{"formula": "HfMgTi2As2", "sg": "I4mm", "xc": "mTASK", "remark": "doubtful: the average over energy may be far from the value at the Fermi level itself, and can even change the other way", "N(E) within ~0.2 eV of EF [states/eV per atom]": 0.750}
{"formula": "YWO4", "sg": "Cmmm, no. 65", "xc": "PBEsol", "N(E) within ~0.2 eV of EF [states/eV per atom]": 0.430, "G_VRH [GPa]": 71.13, "E_VRH [GPa]": 190.1, "polycrystalline Poisson's ratio ν (Hill average)": 0.336, "longitudinal sound velocity vl (polycrystalline) [km s⁻¹]": 6.308, "transverse sound velocity vt of the polycrystalline aggregate [km s⁻¹]": 3.135}
{"formula": "tetracobalt nitride", "sg": "Pm-3m, no. 221", "case": "+0.75% biaxial strain in the (001) plane", "lab value": "Co4N (Pm-3m): ordered moment 1.48 μB (film, for Co, 300 K, XMCD)", "xc": "AM05", "N(E) within ~0.2 eV of EF [states/eV per atom]": 1.361, "spin polarisation of the electronic states near the Fermi level [%]": -78.69, "largest single-site spin moment (m_max) [μ_B]": 1.899, "E(ε) − E(0) [meV atom⁻¹]": 1.718, "average in-plane stress (tensile positive) [GPa]": 3.744}
{"formula": "NpPd5Al2", "sg": "I4/mmm, no. 139", "xc": "r2SCAN", "remark": "not the ground state", "N(E) within ~0.2 eV of EF [states/eV per atom]": 0.568, "spin polarisation of the electronic states near the Fermi level [%]": 63.05, "largest single-site spin moment (m_max) [μ_B]": 3.609}
{"formula": "InTiPt6", "sg": "P4/mmm, no. 123", "case": "on the lattice of CaTiPt6", "xc": "r2SCAN", "N(E) within ~0.2 eV of EF [states/eV per atom]": 0.530}
{"formula": "La3Se4", "sg": "R-3m, no. 166", "xc": "r2SCAN+rVV10", "N(E) within ~0.2 eV of EF [states/eV per atom]": 0.320, "G_VRH [GPa]": 13.58, "E_VRH [GPa]": 35.86, "stiffness matrix element C11 [GPa]": 76.91, "stiffness matrix element C12 [GPa]": 26.08, "stiffness matrix element C13 [GPa]": 19.24}
{"formula": "AgCu5", "sg": "P-62m, no. 189", "xc": "WC", "N(E) within ~0.2 eV of EF [states/eV per atom]": 0.312}
{"formula": "KAgCl3", "sg": "R-3c, no. 167", "case": "+1.6% biaxial strain in the (0001) plane", "xc": "PBEsol", "N(E) within ~0.2 eV of EF [states/eV per atom]": 0.262, "E(ε) − E(0) [meV atom⁻¹]": 1.796, "average in-plane stress (tensile positive) [GPa]": 0.757}
{"formula": "Pd5Zn", "sg": "C2/m, no. 12", "xc": "HSE06", "N(E) within ~0.2 eV of EF [states/eV per atom]": 0.790}
{"formula": "MgPd3", "sg": "Pmmn", "case": "at 12 GPa", "xc": "r2SCAN", "N(E) within ~0.2 eV of EF [states/eV per atom]": 0.637}
{"formula": "AuAg2Bi4", "sg": "C2/m, no. 12", "case": "on the lattice of AuAg2Sn4", "xc": "PBEsol+D3(BJ)", "N(E) within ~0.2 eV of EF [states/eV per atom]": 0.386}
{"formula": "Mn2Fe3Al4", "sg": "P-3m1, no. 164", "case": "at 12 GPa", "xc": "HSE06", "remark": "doubtful", "N(E) within ~0.2 eV of EF [states/eV per atom]": 0.202, "spin polarisation of the electronic states near the Fermi level [%]": 15.95, "largest single-site spin moment (m_max) [μ_B]": 3.358}
{"formula": "Sc6AlSn", "sg": "P4/mmm, no. 123", "case": "+4.5% shear strain between [001] and [100]", "xc": "r2SCAN", "N(E) within ~0.2 eV of EF [states/eV per atom]": 1.685, "E(ε) − E(0) [meV atom⁻¹]": 7.520, "shear stress [GPa]": 2.324}
{"formula": "Ni3Co", "sg": "P63/mmc, no. 194", "lab value": "Ni3Co (Fm-3m): ordered moment 1.9 μB (for Co, neutron diffraction)", "xc": "optPBE-vdW", "N(E) within ~0.2 eV of EF [states/eV per atom]": 1.529, "spin polarisation of the electronic states near the Fermi level [%]": -79.71, "largest single-site spin moment (m_max) [μ_B]": 1.701}
{"formula": "LaCuGa", "sg": "P63/mmc, no. 194", "xc": "HSE06", "N(E) within ~0.2 eV of EF [states/eV per atom]": 0.977}
{"formula": "SrRuAl2", "sg": "Cmcm, no. 63", "case": "on the lattice of SrNiAl2", "xc": "SCAN+rVV10", "N(E) within ~0.2 eV of EF [states/eV per atom]": 0.597}
{"formula": "SO2", "sg": "P42/mnm", "xc": "r2SCAN+D3(BJ)", "N(E) within ~0.2 eV of EF [states/eV per atom]": 0.102, "energy relative to the Aea2 phase [meV atom⁻¹]": 1186}
{"formula": "MgTiGa2", "sg": "P4/mmm", "xc": "optB88-vdW", "N(E) within ~0.2 eV of EF [states/eV per atom]": 0.389, "average band velocity magnitude at EF [10⁵ m/s]": 5.186}
{"formula": "AuCu2Li", "sg": "I-4m2", "case": "on the lattice of AuCu2Mg", "xc": "BEEF-vdW", "N(E) within ~0.2 eV of EF [states/eV per atom]": 0.308, "average band velocity magnitude at EF [10⁵ m/s]": 9.140}
{"formula": "Ni3Tl2Se2", "sg": "R-3m, no. 166", "xc": "MS-PBEl", "N(E) within ~0.2 eV of EF [states/eV per atom]": 0.679}
{"formula": "Pt2Pd3Si4", "sg": "P3m1, no. 156", "xc": "r2SCAN+rVV10", "N(E) within ~0.2 eV of EF [states/eV per atom]": 0.376}
{"formula": "ZrPd5Ag2", "sg": "I4/mmm", "xc": "WC", "N(E) within ~0.2 eV of EF [states/eV per atom]": 0.341}
{"formula": "IrRu4Ag", "sg": "P3m1, no. 156", "xc": "HISS", "N(E) within ~0.2 eV of EF [states/eV per atom]": 0.587}
{"formula": "In4N2PAs", "sg": "P3m1, no. 156", "xc": "LDA", "N(E) within ~0.2 eV of EF [states/eV per atom]": 0.148}